orthorhombic S₂Si
functional: HSE06+D3
mean atomic volume: 26 Å³ per atom
lab value: volume = 24.96 Å³/atom (diffraction)

Ag₂MgPbS₄ [P4̄2m]
functional: r2SCAN meta-GGA
remark: doubtful
directionally averaged lattice thermal conductivity κL at 300 K: 0.959 W/mK
c-axis lattice thermal conductivity at 300 K: 0.876 W/mK
average lattice thermal conductivity of the isotopically pure crystal at 300 K: 0.963 W/mK

Nb₂TaTi [F4̄3m], with the lattice vectors of TiTaW₂
functional: DFT (PBEsol)
D(E) averaged from about 0.2 eV below to about 0.2 eV above EF: 1.637 states/eV per atom
mean Fermi speed: 4.470 10⁵ m/s

Al₂As₂InP [I4̄m2]
functional: r2SCAN meta-GGA
remark: without LO-TO splitting
top zone-centre optical mode: 406 cm⁻¹

O₄PtV [I4₁md]
functional: r2SCAN meta-GGA
remark: not the ground state; doubtful
hole effective mass mh* harmonically averaged over directions: 1.321 mₑ

Au2Ni3Sn2 [R-3m]
functional: DFT-LDA
mean atomic volume: 15 Å³ per atom

AsGeHf₄N₂ [P6̄m2]
functional: MACE-MPA-0 (machine-learned potential)
mean atomic volume: 15 Å³ per atom

Al₂GaN₃ [I4/mmm], -0.8% isotropic strain within the (001) plane
functional: r2SCAN meta-GGA
mean atomic volume: 9 Å³ per atom